Simulation summary

Ag2SmLiP2 (space group #164); PET-OMat-S (machine-learned potential); c44 33.00 GPa; Voigt-Reuss-Hill Poisson ratio ν_VRH 0.296; polycrystalline longitudinal sound velocity 4.370 km s⁻¹; shear sound speed (polycrystalline) 2.352 km s⁻¹; Debye temperature from elastic wave velocities 297.7 K
Ni6CoW (space group #123); EAM (force field); c44 125.4 GPa; Voigt-Reuss-Hill Poisson ratio ν_VRH 0.371; polycrystalline longitudinal sound velocity 4.987 km s⁻¹; shear sound speed (polycrystalline) 2.261 km s⁻¹; Debye temperature from elastic wave velocities 337.9 K
Ga6N4PAs (space group #156); GGA-PBEsol; c44 54.24 GPa; Voigt-Reuss-Hill Poisson ratio ν_VRH 0.273; H_V (empirical estimate) 9.989 GPa; polycrystalline longitudinal sound velocity 6.141 km s⁻¹; shear sound speed (polycrystalline) 3.432 km s⁻¹; Debye temperature from elastic wave velocities 468.7 K
Co5Ir2Ni3 (space group #156); PET-OMat-S (machine-learned potential); c44 79.70 GPa; Voigt-Reuss-Hill Poisson ratio ν_VRH 0.295; polycrystalline longitudinal sound velocity 5.350 km s⁻¹; shear sound speed (polycrystalline) 2.887 km s⁻¹; Debye temperature from elastic wave velocities 420.6 K
Cu3S2Se (space group #160); PET-OMat-S (machine-learned potential); c44 13.42 GPa; Voigt-Reuss-Hill Poisson ratio ν_VRH 0.425; polycrystalline longitudinal sound velocity 4.370 km s⁻¹; shear sound speed (polycrystalline) 1.580 km s⁻¹; Debye temperature from elastic wave velocities 201.8 K
GaPt2 (space group #194); PET-OMat-S (machine-learned potential); c44 33.09 GPa; Voigt-Reuss-Hill Poisson ratio ν_VRH 0.429; polycrystalline longitudinal sound velocity 3.763 km s⁻¹; shear sound speed (polycrystalline) 1.329 km s⁻¹; Debye temperature from elastic wave velocities 180.8 K
In4AlP3Bi2 (space group #119); r²SCAN; c44 33.99 GPa; Voigt-Reuss-Hill Poisson ratio ν_VRH 0.288; polycrystalline longitudinal sound velocity 3.966 km s⁻¹; shear sound speed (polycrystalline) 2.164 km s⁻¹; Debye temperature from elastic wave velocities 233.3 K
Mn4WTi (space group #164); MACE-MPA-0 (machine-learned potential); c44 60.11 GPa; Voigt-Reuss-Hill Poisson ratio ν_VRH 0.350; polycrystalline longitudinal sound velocity 5.367 km s⁻¹; shear sound speed (polycrystalline) 2.577 km s⁻¹; Debye temperature from elastic wave velocities 371.4 K
In2CuNi2 (space group #156); PET-OMat-S (machine-learned potential); c44 26.05 GPa; Voigt-Reuss-Hill Poisson ratio ν_VRH 0.368; polycrystalline longitudinal sound velocity 4.138 km s⁻¹; shear sound speed (polycrystalline) 1.893 km s⁻¹; Debye temperature from elastic wave velocities 250.2 K
RuTa2Ge2 (space group #127), fixed Hf2RuGe2 cell; PET-OMat-S (machine-learned potential); c44 65.16 GPa; Voigt-Reuss-Hill Poisson ratio ν_VRH 0.290; polycrystalline longitudinal sound velocity 4.416 km s⁻¹; shear sound speed (polycrystalline) 2.401 km s⁻¹; Debye temperature from elastic wave velocities 308.3 K
BiAuCa (space group #194); SevenNet-0 (machine-learned potential); c44 10.08 GPa; Voigt-Reuss-Hill Poisson ratio ν_VRH 0.406; polycrystalline longitudinal sound velocity 2.610 km s⁻¹; shear sound speed (polycrystalline) 1.038 km s⁻¹; Debye temperature from elastic wave velocities 115.1 K
Pd2Nb3 (space group #139); PET-OMAD-S (machine-learned potential); c44 92.86 GPa; Voigt-Reuss-Hill Poisson ratio ν_VRH 0.354; polycrystalline longitudinal sound velocity 5.253 km s⁻¹; shear sound speed (polycrystalline) 2.494 km s⁻¹; Debye temperature from elastic wave velocities 330.7 K; vs measured: Nb0.6Pd0.4 (alloy, α-Mn type, I-43m): Debye temperature 333 K
Ti4GaC2S (space group P-6m2); MACE-MPA-0 (machine-learned potential); c44 114.4 GPa; Voigt-Reuss-Hill Poisson ratio ν_VRH 0.218; polycrystalline longitudinal sound velocity 7.795 km s⁻¹; shear sound speed (polycrystalline) 4.682 km s⁻¹; Debye temperature from elastic wave velocities 654.1 K
V2CO (space group P63/mmc); PET-MAD-S 1.6 (machine-learned potential); c44 89.05 GPa; Voigt-Reuss-Hill Poisson ratio ν_VRH 0.352; polycrystalline longitudinal sound velocity 7.629 km s⁻¹; shear sound speed (polycrystalline) 3.649 km s⁻¹; Debye temperature from elastic wave velocities 584.8 K
CoRh4Ni2Cu (space group P4mm); PET-OMat-S (machine-learned potential); c44 127.5 GPa; Voigt-Reuss-Hill Poisson ratio ν_VRH 0.290; polycrystalline longitudinal sound velocity 5.311 km s⁻¹; shear sound speed (polycrystalline) 2.888 km s⁻¹; Debye temperature from elastic wave velocities 411.4 K
Pb3Si3C8 (space group #160); MACE-MPA-0 (machine-learned potential) (remark: doubtful: it relaxed to a cell whose proportions differ from the given one's by over 8%); c44 23.94 GPa; Voigt-Reuss-Hill Poisson ratio ν_VRH 0.395; polycrystalline longitudinal sound velocity 5.032 km s⁻¹; shear sound speed (polycrystalline) 2.093 km s⁻¹; Debye temperature from elastic wave velocities 299.6 K
Ni5Mo (space group #189); SevenNet-l3i5 (machine-learned potential); c44 44.03 GPa; Voigt-Reuss-Hill Poisson ratio ν_VRH 0.377; polycrystalline longitudinal sound velocity 5.639 km s⁻¹; shear sound speed (polycrystalline) 2.508 km s⁻¹; Debye temperature from elastic wave velocities 373.3 K
CrNb2TiN4 (space group #160); PET-OMat-S (machine-learned potential); c44 152.6 GPa; Voigt-Reuss-Hill Poisson ratio ν_VRH 0.317; polycrystalline longitudinal sound velocity 7.872 km s⁻¹; shear sound speed (polycrystalline) 4.072 km s⁻¹; Debye temperature from elastic wave velocities 628.3 K
Ga4B2As5Sb (space group #156); GGA-PBEsol; c44 40.33 GPa; Voigt-Reuss-Hill Poisson ratio ν_VRH 0.245; H_V (empirical estimate) 7.127 GPa; polycrystalline longitudinal sound velocity 5.095 km s⁻¹; shear sound speed (polycrystalline) 2.960 km s⁻¹; Debye temperature from elastic wave velocities 357.5 K
Pd (space group Fm-3m); GGA-PBEsol; c44 77.62 GPa; Voigt-Reuss-Hill Poisson ratio ν_VRH 0.379; polycrystalline longitudinal sound velocity 4.774 km s⁻¹; shear sound speed (polycrystalline) 2.108 km s⁻¹; Debye temperature from elastic wave velocities 290.3 K; vs measured: C44 71.73 GPa (fcc, single crystal, 300 K, adiabatic), Poisson's ratio 0.39 (polycrystal, 295 K), longitudinal speed of sound 4372 m/s (polycrystal, 293 K), transverse speed of sound 1900 m/s (fcc), Debye temperature 275 K
SnFe2BaO6 (space group #123); MACE-MPA-0 (machine-learned potential); c44 44.00 GPa; Voigt-Reuss-Hill Poisson ratio ν_VRH 0.387
Ga4NPAs2 (space group P-4m2); GFN1-xTB (tight binding); c44 39.83 GPa; Voigt-Reuss-Hill Poisson ratio ν_VRH 0.286; H_V (empirical estimate) 5.065 GPa; polycrystalline longitudinal sound velocity 4.816 km s⁻¹; shear sound speed (polycrystalline) 2.637 km s⁻¹; Debye temperature from elastic wave velocities 320.5 K
Ir2MoIn (space group #123); PET-MAD-S 1.6 (machine-learned potential); c44 90.97 GPa; Voigt-Reuss-Hill Poisson ratio ν_VRH 0.289; polycrystalline longitudinal sound velocity 4.695 km s⁻¹; shear sound speed (polycrystalline) 2.558 km s⁻¹; Debye temperature from elastic wave velocities 338.1 K
GaW3C2 (space group #194); PET-OMat-S (machine-learned potential); c44 117.7 GPa; Voigt-Reuss-Hill Poisson ratio ν_VRH 0.309; polycrystalline longitudinal sound velocity 4.979 km s⁻¹; shear sound speed (polycrystalline) 2.615 km s⁻¹; Debye temperature from elastic wave velocities 374.4 K
Zr2HfS3Se3 (space group #146); PET-MAD-S 1.6+D3(BJ) (machine-learned potential); c44 9.21 GPa; Voigt-Reuss-Hill Poisson ratio ν_VRH 0.233
InSc2YP (space group #123); SevenNet-0 (machine-learned potential); c44 6.67 GPa; Voigt-Reuss-Hill Poisson ratio ν_VRH 0.364
Mn2PbSeTe2 (space group #156); SevenNet-0 (machine-learned potential) (remark: not the ground state); c44 3.13 GPa; Voigt-Reuss-Hill Poisson ratio ν_VRH 0.410; polycrystalline longitudinal sound velocity 2.925 km s⁻¹; shear sound speed (polycrystalline) 1.140 km s⁻¹; Debye temperature from elastic wave velocities 119.3 K
HgLi8 (space group #139); PET-OMat-S (machine-learned potential); c44 11.69 GPa; Voigt-Reuss-Hill Poisson ratio ν_VRH 0.301; polycrystalline longitudinal sound velocity 3.343 km s⁻¹; shear sound speed (polycrystalline) 1.783 km s⁻¹; Debye temperature from elastic wave velocities 223.3 K
Zn3Cd3S2Se4 (space group #156); Stillinger-Weber (force field); c44 30.61 GPa; Voigt-Reuss-Hill Poisson ratio ν_VRH 0.278; polycrystalline longitudinal sound velocity 4.611 km s⁻¹; shear sound speed (polycrystalline) 2.557 km s⁻¹; Debye temperature from elastic wave velocities 293.4 K
CuPdCo4 (space group #174); EAM (force field); c44 50.42 GPa; Voigt-Reuss-Hill Poisson ratio ν_VRH 0.352; polycrystalline longitudinal sound velocity 5.019 km s⁻¹; shear sound speed (polycrystalline) 2.398 km s⁻¹; Debye temperature from elastic wave velocities 351.5 K
Al3CuNb2 (space group #166); GGA-PBEsol; c44 118.0 GPa; Voigt-Reuss-Hill Poisson ratio ν_VRH 0.201; polycrystalline longitudinal sound velocity 7.237 km s⁻¹; shear sound speed (polycrystalline) 4.427 km s⁻¹; Debye temperature from elastic wave velocities 591.6 K
InGa6P7 (space group I-4m2); PET-OMat-S (machine-learned potential); c44 57.53 GPa; Voigt-Reuss-Hill Poisson ratio ν_VRH 0.242; H_V (empirical estimate) 6.843 GPa; polycrystalline longitudinal sound velocity 5.689 km s⁻¹; shear sound speed (polycrystalline) 3.318 km s⁻¹; Debye temperature from elastic wave velocities 393.4 K